r²SCAN+rVV10 run on NaGaH4 [P31c] finished: magnetic moment = 0.00 μ_B/atom
DFT-r2SCAN run on BaOs2P2 [I4/mmm] finished: electrical resistivity of a square nanowire 8 nm wide at 300 K (r2SCAN) = 43.0 μΩ-cm
r²SCAN+rVV10 run on elpasolite Cs2LiLaCl6 finished: minimum optical phonon frequency at q = 0 = 29 cm^-1, highest Γ-point phonon frequency including LO–TO splitting = 295 cm^-1
DFT-HSE06 run on Zn3Be2Te5 [C2] finished: magnetic moment = 0.00 μ_B/atom
DFT-PBEsol run on LuB2C2 [P4/mbm] finished: fully quasi-harmonic average linear thermal expansivity at 300 K using the PBEsol functional = 6.9 ×10⁻⁶ K⁻¹, PBEsol percentage of the other modes' thermal expansion cancelled at 300 K by phonons that stiffen on expansion = 0.0 %
DFT-r2SCAN run on NaScCr2O8 [I-4m2] finished: calculated bandgap energy = 2.20 eV
DFT-r2SCAN run on Y2Ni2Sn [Immm] finished: current spin polarization (I_maj − I_min)/(I_maj + I_min) = 0.0 %
r²SCAN+rVV10 run on Hg3ZrTe2Br6 [P21/c] finished: E_f = -0.92 eV/atom
DFT-r2SCAN run on YPd [Cmcm] finished: magnetic moment = 0.00 μ_B/atom
Boltzmann equation in r²SCAN run on Li2BeCl4 [R-3], temperature: 300 finished: ⟨Γ/ω⟩ (phonon BTE, r2SCAN, 300 K) = 8.5 %
r²SCAN+D4 run on Hg(SeCN)2 [P21/c] finished: minimum splitting between the top two valence bands near the VBM = 0.00 eV, effective hole mass m_h* along the direction of smallest mass = 0.57 mₑ, maximum eigenvalue of the hole effective-mass tensor = 8.10 mₑ, splitting between the top two valence bands at the VBM = 0.10 eV
DFT-r2SCAN run on Li2RuSi [R-3m] finished: mean atomic volume = 13.0 A^3/atom
DFT-HSE06 run on hafnon (HfSiO4) finished: calculated lowest direct bandgap = 7.63 eV
r²SCAN+rVV10 run on H6Si5O2F4 [P1] finished: mean atomic volume = 15.2 A^3/atom
DFT-r2SCAN run on Na2SnSb2 [I-42d] finished: mean atomic volume = 32.8 A^3/atom
DFT-r2SCAN run on KGaSbH [P3m1] finished: ρ = 3.91 g/cm^3, E_hull (compound itself excluded from the hull) = -41 meV atom⁻¹, cohesive energy per atom = 2.58 eV/atom
DFT-r2SCAN run on Na3Th(PO4)(P2O7) [P-1] finished: calculated bandgap energy = 5.75 eV
DFT-r2SCAN run on ReSi2N4 [R3m] finished: ρ = 6.65 g/cm^3, E_hull (compound itself excluded from the hull) = 143 meV atom⁻¹, cohesive energy per atom = 5.88 eV/atom, DOS at the Fermi level = 0.09 per eV per atom
vdW-DF-cx run on K4H3(OH) [Cm] finished: ρ = 1.65 g/cm^3
DFT-r2SCAN run on Li2PdAl [F-43m] finished: mean atomic volume = 14.0 A^3/atom [experiment: volume 13.72 Å³/atom (diffraction)]
DFT-r2SCAN run on Cs2AgPbBr2Cl4 [I4/mmm] finished: ω_log (r2SCAN) = 9.6 meV, λ_L (clean limit, r2SCAN) = 106 nm, clean-limit coherence length (r2SCAN) = 2814 nm, λ⟨ω²⟩ (r2SCAN) = 75 meV²
r²SCAN+rVV10 run on UO2(SeO3) [P21/m] finished: mean atomic volume = 14.8 A^3/atom [experiment: volume 15.22 Å³/atom (diffraction)]
DFT-HSE06 run on Na2Zn3SiAs4 [Pm] finished: calculated bandgap energy = 0.00 eV
DFT (LDA) run on Li2S [Pnma] finished: TD-DFT reflectivity R at λ = 58.4 nm = 4.1 %, TD-DFT reflectivity R at λ = 30.4 nm = 0.09 %, 1/α at 58.4 nm (TDDFT) = 31.9 nm, 1/α at 30.4 nm (TDDFT) = 648.5 nm
PET-OMat, anharmonic (SCPH), on a structure that the potential relaxed and DFT didn't run on Pb4CdTe5 [I4/m], temperature: 600 finished: minimum static SCPH frequency in the supercell at 600 K with a machine-learning interatomic potential = -24 cm^-1, SCPH static frequency of the lowest cell-doubling phonon at 600 K with an MLIP = -24 cm^-1, static SCPH frequency of the lowest zone-center optical mode at 600 K using an MLIP = -24 cm^-1, lowest static optical phonon frequency at Γ, if that mode is polar (SCPH, ML potential, 600 K) = -24 cm^-1, degree of anharmonicity σ at 600 K from SCPH with a machine-learning potential = 0.59, SCPH atomic volume at 600 K using a machine learning interatomic potential = 35.53 A^3/atom
DFT-r2SCAN run on VCo3B4 [Pmm2] finished: E_f = -0.37 eV/atom
DFT-r2SCAN run on CaCd(SeCN)4 [P-1] finished: magnetic moment = 0.00 μ_B/atom
DFT-r2SCAN run on YCoAl5 [P4/mmm] finished: mean atomic volume = 17.1 A^3/atom
DFT-HSE06 run on PbHgSiS4 [I-4] finished: magnetic moment = 0.00 μ_B/atom
DFT-HSE06 run on spinel MgGa2O4 [Fd-3m] finished: magnetic moment = 0.00 μ_B/atom
DFT-r2SCAN run on Ra3Au2 [R-3m] finished: E_f = -0.60 eV/atom
r²SCAN+rVV10 run on chalcopyrite CuGaTe2 finished: mean atomic volume = 26.9 A^3/atom